ordered SnS0.25Se0.5Te0.25 (Pm, monoclinic); rev-vdW-DF2; hole mass (harmonic mean over directions) 0.267 m_e
Fe2GaO4 (Imma); MACE-MPA-0 (machine-learned potential); volume 11.3 Å³ per atom
Cu (Fd-3m, cubic); MACE-MPA-0 (machine-learned potential); volume 12.7 Å³ per atom [measured: Cu (Fm-3m): volume 11.81 Å³/atom (diffraction)]
MnZn13 (C2/m); DFT (PBEsol); density of states within about 0.4 eV of the Fermi level 0.303 states/eV per atom; spin polarisation near the Fermi level -14.04 %; largest spin moment on one atom 1.569 μB
Al3B5N8 (Imm2, orthorhombic); DFT-LDA; hole mass (harmonic mean over directions) 1.186 m_e
rock-salt GeSe (Fm-3m); SevenNet-0 (machine-learned potential); shear modulus (Hill average) 39.26 GPa; Young's modulus (Hill average) 97.50 GPa; elastic constant C11 180.9 GPa; elastic constant C12 3.89 GPa; elastic constant C44 21.16 GPa
CoZnAl (F-43m, cubic); rSCAN; density of states within about 0.2 eV of the Fermi level 0.533 states/eV per atom; mean Fermi velocity 5.708 10⁵ m/s
HfTa2Nb2N5 (I4mm), +0.75% biaxial strain in the (001) plane; DFT (PBEsol); mean in-plane stress, positive in tension 5.865 GPa
WHf3O8 (Cmmm, orthorhombic); MACE-MPA-0 (machine-learned potential) (remark: without LO-TO splitting); highest zone-center phonon frequency 709 cm⁻¹
CoRu (Cmme); DFT (PBE); density of states within about 0.2 eV of the Fermi level 1.543 states/eV per atom; mean Fermi velocity 3.137 10⁵ m/s; spin polarisation near the Fermi level -30.46 %; largest spin moment on one atom 1.781 μB
NiCo2Ge (Fm-3m, cubic); DFT (PBEsol); density of states within about 0.2 eV of the Fermi level 1.303 states/eV per atom; mean Fermi velocity 2.230 10⁵ m/s; spin polarisation near the Fermi level -56.51 %; elastic constant C11 212.7 GPa; elastic constant C12 219.6 GPa; elastic constant C44 144.0 GPa
ordered In1.5Al1.5N2Sb (P3m1, trigonal); DFT (r2SCAN); volume 18.2 Å³ per atom
Al3BN4 (P-43m, cubic); GW (G0W0 from PBEsol); calculated band gap 4.69 eV
ordered Ga2Sn0.5Si0.5O5 (Amm2, orthorhombic), in the unit cell of Al4SnSiO10; PBE+D3(BJ); calculated band gap 3.11 eV
PbZrSe3 (R3m, rhombohedral); DFT-LDA; density of states within about 0.2 eV of the Fermi level 0.203 states/eV per atom
SbMnO3 (I4mm, tetragonal); DFT (r2SCAN); net magnetic moment 0.00 μB per atom
CrO3 (Ama2), +3% uniaxial strain along [100], other dimensions held; PBE+D3(BJ) (remark: doubtful); mean electron effective mass 5.09 electron masses
Mg3Zn3SSe5 (Cm, monoclinic), (001) biaxial strain, ε_∥ = +2.25%, ε_⊥ = 0; DFT-LDA; mean electron effective mass 0.13 electron masses
Y2Ni2SiTe (R3m), -3% biaxial strain in the (0001) plane; DFT-LDA; lattice constant a 4.158 Å; lattice constant c 22.13 Å; density 6.777 g/cm³; mean distance to the nearest neighbour 2.520 Å; shortest distance from Y to its first shell of neighbours 2.436 Å; longest distance from Y to its first shell of neighbours 3.135 Å
CuZnS2 (P3m1, trigonal), (0001) in-plane biaxial strain of +2%; DFT (PBEsol) (remark: without LO-TO splitting); highest zone-center phonon frequency 322 cm⁻¹
AuCu3Sn4 (P2/m, monoclinic), uniaxial strain ∥ [100]: +3%; DFT (PBEsol); volume 19.6 Å³ per atom
t-ZrO2, (001) in-plane biaxial strain of +3%; DFT (PBE); energy relative to the unstrained cell 31.55 meV/atom; mean in-plane stress, positive in tension 14.29 GPa
4H-SnSe2; DFT-LDA; shear modulus (Hill average) 22.10 GPa; Young's modulus (Hill average) 55.64 GPa; elastic constant C11 113.7 GPa; elastic constant C12 33.54 GPa; elastic constant C13 21.20 GPa; elastic constant C33 33.31 GPa
ScVAs2 (R-3m, rhombohedral), (0001) in-plane biaxial strain of -1.6%; DFT (PBE); net magnetic moment 0.41 μB per atom